Simulation summary

C54 titanium disilicide by MACE-MPA-0 (a learned potential that was trained on PBE), at its own relaxed structure and not DFT's -> volume 14 Å³ per atom [experimental value: volume 14.14 Å³/atom (diffraction)]
monoclinic Ba2ZnSi2O7 (space group No. 15) by PBE0 -> volume 15 Å³ per atom [experimental value: volume 14.81 Å³/atom (293 K, diffraction)]
D022 vanadium trialuminide by rVV10 -> volume 15 Å³ per atom
cubic Pd2ZrIn (space group No. 225) by LDA -> volume 17 Å³ per atom
orthorhombic iron(III) oxychloride (FeOCl) (space group No. 59) by PET-OMATPES (a learned potential that was trained on r2SCAN), at its own relaxed structure and not DFT's -> volume 17 Å³ per atom [experimental value: volume 16.47 Å³/atom (diffraction)]
AlB2-type terbium diboride by r2SCANh -> volume 12 Å³ per atom [experimental value: volume 12.20 Å³/atom (diffraction)]
orthorhombic Ba2BiInS5 (space group No. 36) by revPBE -> volume 29 Å³ per atom [experimental value: volume 27.36 Å³/atom (293 K, diffraction)]
gallium monophosphide (GaP) by PBE -> volume 21 Å³ per atom [experimental value: volume 20.24 Å³/atom (diffraction)]
danburite (CaSi2B2O8) by r2SCAN+D3 -> volume 10 Å³ per atom [experimental value: volume 10.45 Å³/atom (298 K, diffraction)]
BeAl6O10 (space group P21/c) by revPBE+D3 -> volume 9 Å³ per atom
NASICON-type RbTi2(PO4)3 by PBEsol -> volume 13 Å³ per atom [experimental value: volume 12.97 Å³/atom (295 K, diffraction)]
Pd2Si (space group P-62m) by r2SCAN-L -> volume 14 Å³ per atom [experimental value: volume 13.94 Å³/atom (diffraction)]